First-principles data

formula	symmetry	case	experiment	method	remark	result
PbZnPt$_{3}$Sb	Amm2, no. 38	-	-	HSE	-	density of states within about 0.4 eV of the Fermi energy 0.296 states/eV per atom
TaS$_{2}$	-	2D sheet	-	GGA-PBEsol	-	length of lattice vector a 3.331 Å; ⟨d$_{NN}$⟩ 2.460 Å; geometric thickness (center to center of the outermost atoms) 3.069 Å
Y6Al2CN	P4/mmm	-	-	HSE	-	density of states within about 0.2 eV of the Fermi energy 0.234 states/eV per atom
GaPt$_{2}$	P6$_{3}$/mmc, no. 194	-	-	HSE	-	density of states within about 0.2 eV of the Fermi energy 0.201 states/eV per atom
rhombohedral NiLaO$_{3}$	-	(0001) biaxial strain, ε = -1.5%	-	PBEsol+DMFT	-	largest long-lived d-shell local moment in the paramagnetic state 0.518 μ_B; largest unscreened (instantaneous) d-shell local moment 1.330 μ_B; mass enhancement factor 2.572
C$_{18}$H$_{10}$F$_{3}$NO$_{6}$S$_{4}$	P$\bar{1}$, no. 2	at 1 GPa	-	PET-OMat-S+D3(BJ) (machine-learned potential)	-	softest optical mode frequency at q = 0 (negative if unstable) 28.79 1/cm
ordered Ge$_{0.875}$Si$_{0.125}$	Cm, no. 8	uniaxial [100] strain of +2.25%, laterally clamped	-	r²SCAN	-	⟨d$_{NN}$⟩ 2.444 Å; distance from silicon to the closest atom in its first coordination shell 2.423 Å; longest Si–neighbour distance in the first coordination sphere 2.440 Å
3R-WS2	R3m	+1.5% shear strain between [1-100] and [11-20]	-	HSE06+D3	doubtful	average electron effective mass 0.53 m_e
LaCu$_{2}$NaAs$_{2}$	P$\bar{3}$m1, no. 164	-	-	TM	doubtful: it includes the strain energy of another functional's geometry	formation energy per atom -0.66 eV per atom
RuTiSrBaO$_{6}$	F$\bar{4}$3m, no. 216	uniaxial [111] strain of +4.5%, laterally clamped	-	HSE	-	calculated band gap E$_{g}$ 0.00 eV
PbCdLi$_{2}$O$_{4}$	P2/m, no. 10	-	-	GGA-PBEsol	doubtful: it relaxed to a cell whose proportions differ from the given one's by over 8%	Debye temperature (elastic) 322.9 K
PtCo$_{2}$Nb$_{3}$Si$_{3}$	P3m1, no. 156	-	-	LAK	doubtful: it includes the strain energy of another functional's geometry	formation energy per atom -0.25 eV per atom
ordered Sn$_{0.5}$Ge$_{0.5}$Se	Pm, no. 6	uniaxial [010] strain of +0.75%	-	LDA	-	calculated smallest direct gap 0.852 eV
Cd$_{6}$PbZn$_{3}$S$_{2}$Te$_{8}$	P1, no. 1	-	-	HSE	-	atomic volume 32.0 Å^3/atom
In$_{3}$Ca	Pm$\bar{3}$m, no. 221	-	-	MACE-MPA-0 (machine-learned potential)	-	formation energy per atom -0.34 eV per atom
SnY$_{2}$C	P6$_{3}$/mmc, no. 194	-	-	HSE	-	calculated band gap E$_{g}$ 0.00 eV
AgCs$_{2}$GeBr$_{5}$Cl	I4mm, no. 107	-	-	PET-OMAD-S (machine-learned potential)	-	VRH shear modulus G 11.94 GPa; isotropic Young's modulus in the Voigt–Reuss–Hill (VRH) scheme 31.47 GPa; elastic stiffness coefficient c$_{11}$ 43.20 GPa; elastic stiffness coefficient c$_{12}$ 23.10 GPa; elastic stiffness coefficient c$_{13}$ 20.61 GPa; elastic stiffness coefficient c$_{33}$ 44.95 GPa
LuNaTe$_{2}$	P6$_{3}$/mmc, no. 194	-	-	r²SCAN	-	length of lattice vector a 4.328 Å; c 15.42 Å; calculated density 6.018 g cm⁻³; ⟨d$_{NN}$⟩ 3.097 Å
zinc blende GaN	-	uniaxial [110] strain of +0.8%	unstrained GaN (zincblende, F-43m): electron mass = 0.15 m_e	HSE	-	average electron effective mass 0.19 m_e
TlLu$_{3}$C	Pm$\bar{3}$m, no. 221	-	-	PET-OMat-S (machine-learned potential)	-	VRH shear modulus G 76.87 GPa; isotropic Young's modulus in the Voigt–Reuss–Hill (VRH) scheme 177.2 GPa; elastic stiffness coefficient c$_{11}$ 201.9 GPa; elastic stiffness coefficient c$_{12}$ 26.59 GPa; elastic stiffness coefficient c$_{44}$ 70.40 GPa; isotropic Poisson ratio (VRH) 0.153
Cu3Se2	R32	+1.2% biaxial strain in the (0001) plane	-	PET-OMAD-S (machine-learned potential)	-	strain energy per atom 1.132 meV atom⁻¹; average in-plane stress (tensile positive) 0.993 GPa
Ga$_{3}$In$_{3}$PSb$_{5}$	Pm, no. 6	uniaxial [001] strain of +0.8%	-	r²SCAN	-	strain energy per atom 0.518 meV atom⁻¹; tension-positive uniaxial stress 0.719 GPa
Ta$_{2}$SrO$_{6}$	C2/m, no. 12	(100) biaxial strain, ε = +0.5%	-	BEEF-vdW	doubtful	reciprocal of the direction-averaged inverse hole effective mass 1.438 m_e
In2AlP3	I4/mmm	-	-	GFN1-xTB (tight binding)	-	atomic volume 19.2 Å^3/atom
GaS	I4/mmm, no. 139	-	GaS (P63/mmc): volume = 21.57 Å³/atom (diffraction)	r²SCAN	-	atomic volume 17.9 Å^3/atom
TaW$_{2}$TiSi$_{4}$	Pmm2, no. 25	-	-	PBEsol+DMFT	-	largest long-lived d-shell local moment in the paramagnetic state 0.053 μ_B; largest unscreened (instantaneous) d-shell local moment 1.608 μ_B; mass enhancement factor 1.027
4H-SnS2	P63mc	+1% uniaxial strain along [11-20]	unstrained SnS2 (P-3m1): refractive index = 2.85 (at 589 nm, middle principal value)	r²SCAN	-	optical absorption threshold at 10 per micron 3.064 eV; reflectivity at 589 nm 24.12 %; refractive index at 589 nm 2.930; 589 nm extinction coefficient 0.014; refractive index at 193 nm 2.558; 193 nm extinction coefficient 2.255
AsSeO	I4/mmm, no. 139	-	-	PBEsol+D3(BJ)	-	density of states within about 0.2 eV of the Fermi energy 0.116 states/eV per atom
tetrataenite (NiFe)	-	-	-	N12-SX	-	calculated band gap E$_{g}$ 0.00 eV
CrNi	P4/mmm	on the lattice of CrPt	-	LDA	-	net magnetic moment μ 0.00 μB/atom
Ni$_{5}$Fe$_{4}$	I4/m, no. 87	-	-	r²SCAN	-	atomic volume 11.2 Å^3/atom
Cu2ZnGeS2Te2	C2	+2.4% biaxial strain in the (001) plane	-	PBEsol+D3(BJ)	doubtful: the gap is so narrow that the bands may be crossed or inverted	calculated smallest direct gap 0.023 eV